Computed values

Within HSE06 hybrid DFT, Sn<sub>2</sub>SiSe<sub>3</sub>S (Cm) (ordering with Cm symmetry, 33% of pairs unlike) is found to have a cell volume per atom of 30.6 Å3/atom. Within r2SCAN meta-GGA, In<sub>2</sub>Zn (Fm-3m) is found to have a cell volume per atom of 23.3 Å3/atom. Within r2SCAN meta-GGA, ZnLaCa (I4mm) is found to have a cell volume per atom of 30.7 Å3/atom. Lu<sub>2</sub>Ba<sub>2</sub>O<sub>5</sub> (Ima2) (-0.75% biaxial strain parallel to (100)) was studied in MACE-MPA-0 (machine-learned potential), where its cell volume per atom equals 18.0 Å3/atom. Within r2SCAN meta-GGA, magnesium germanium arsenide (MgGeAs<sub>2</sub>) (I-42d) is found to have a cell volume per atom of 24.6 Å3/atom. Within PET-OMAD-S+D3(BJ) (machine-learned potential), ordered Sn<sub>0.25</sub>Ge<sub>0.75</sub>O<sub>2</sub> (C2/m) is found to have a cell volume per atom of 9.9 Å3/atom. WNb<sub>2</sub>HfO<sub>10</sub> (P4) (at 10 GPa) was studied in HSE06 hybrid DFT, where its cell volume per atom equals 12.3 Å3/atom. Zn<sub>13</sub>Ni (C2/m) was studied in MACE-MPA-0 (machine-learned potential), where its cell volume per atom equals 14.5 Å3/atom. Within r2SCAN+D3(BJ)-ATM, Hf3AuN (Pm-3m) is found to have a cell volume per atom of 16.8 Å3/atom. ordered Hf<sub>0.5</sub>Ti<sub>0.5</sub>MoSi<sub>2</sub> (Pmm2) (at 6 GPa) was studied in PET-OMat-S (machine-learned potential), where its cell volume per atom equals 15.0 Å3/atom. Within EAM (force field), Al<sub>2</sub>Mo<sub>5</sub> (R-3m) is found to have a cell volume per atom of 16.4 Å3/atom. Si<sub>6</sub>CSn<sub>4</sub>Ge (P1) (-0.5% biaxial strain parallel to (010)) was studied in PET-MAD-S 1.6 (machine-learned potential), where its cell volume per atom equals 22.3 Å3/atom. V2MoGe2 (P4/mbm) was studied in SevenNet-l3i5 (machine-learned potential) (remark: doubtful: it relaxed to a cell whose proportions differ from the given one's by over 8%), where its cell volume per atom equals 14.8 Å3/atom. C<sub>2</sub>H<sub>6</sub>Zn (P2<sub>1</sub>/c) was studied in PET-MAD-S 1.6+D3(BJ) (machine-learned potential), where its cell volume per atom equals 9.5 Å3/atom. Within MEAM (force field), Ni<sub>7</sub>Fe<sub>2</sub>Mn<sub>5</sub> (P4/mmm) (+2.4% biaxial strain parallel to (001)) is found to have a cell volume per atom of 11.8 Å3/atom. Fe4GaAl5 (P4/mmm) (spins ferromagnetic) was studied in DFT (PBEsol), where its cell volume per atom equals 12.2 Å3/atom. Within PET-OMat-S (machine-learned potential), HgBa<sub>5</sub> (C2/m) is found to have a cell volume per atom of 54.8 Å3/atom. Al<sub>5</sub>Ni<sub>4</sub>Pt (P4/m) (-3% biaxial strain parallel to (001)) was studied in r2SCAN meta-GGA, where its cell volume per atom equals 12.2 Å3/atom. TiSnBa<sub>2</sub>O<sub>6</sub> (Fm-3m) (ε_[110] = -1.5%, uniaxial) was studied in DFT (PBEsol), where its cell volume per atom equals 13.2 Å3/atom. Within MEAM (force field), B20 PtAl (P213) (+0.5% uniaxial strain along [110]) is found to have a cell volume per atom of 14.5 Å3/atom. Within MS-B86bl, InMnTi<sub>2</sub> (P4/mmm) is found to have a cell volume per atom of 15.9 Å3/atom. Within Stillinger-Weber (force field), ordered Cd<sub>0.75</sub>Hg<sub>0.25</sub>S (R3m) (+3% biaxial strain parallel to (11-20)) is found to have a cell volume per atom of 25.9 Å3/atom. Within optPBE-vdW, AlSn<sub>2</sub>MgCa (I-4m2) is found to have a cell volume per atom of 26.5 Å3/atom. Within DFT-LDA, C<sub>18</sub>Br<sub>6</sub> (Fdd2) is found to have a cell volume per atom of 18.0 Å3/atom. In the lab, it shows a volume of 19.28 Å³/atom (150 K, diffraction).